| compound | symmetry | expt. | functional | remark | result |
|---|---|---|---|---|---|
| VCuAl2 | P4/mmm | - | r2SCAN+rVV10 | the magnetic order is undecided | largest atomic moment 0.39 μB; magnetisation 0.00 T; size of the spin polarisation at Fermi level 0.00 %; lead of parallel spins over the best other order -3 meV per magnetic atom |
| A15 Ti₃Sb | - | - | r²SCAN | - | largest atomic moment 0.59 μB; magnetisation 0.42 T; size of the spin polarisation at Fermi level 3 %; lead of parallel spins over the best other order 14 meV per magnetic atom |
| Ag₃₂Sn₇IrSe₃₂ | No. 8 | - | r2SCAN+rVV10 | - | largest atomic moment 0.28 μB; magnetisation 0.00 T; lead of parallel spins over the best other order -3 meV per magnetic atom |
| Ta₂CoAl₃ | No. 166 | - | r²SCAN | - | largest atomic moment 1.16 μB; magnetisation 0.00 T; size of the spin polarisation at Fermi level 0.00 %; lead of parallel spins over the best other order -48 meV per magnetic atom |
| Fe₃Co₃Ge₂ | No. 47 | - | r²SCAN | - | largest atomic moment 2.97 μB; magnetisation 1.44 T; size of the spin polarisation at Fermi level 19 %; lead of parallel spins over the best other order 92 meV per magnetic atom |
| perovskite HoVO₃ | - | ordered moment = 6.9 μB (single crystal, for Ho, 6 K, single-crystal neutron diffraction) | HSE | 4f moments left out; the magnetic order is undecided | largest atomic moment 1.51 μB |
| RuIn15As16 | I-43m | - | r2SCAN+rVV10 | the magnetic order is undecided | largest atomic moment 0.39 μB; magnetisation 0.01 T; size of the spin polarisation at Fermi level 58 %; lead of parallel spins over the best other order 2 meV per magnetic atom |
| Ra₇Mn₆O₁₉ | No. 12 | - | r²SCAN | - | largest atomic moment 2.44 μB; magnetisation 0.00 T; lead of parallel spins over the best other order -69 meV per magnetic atom |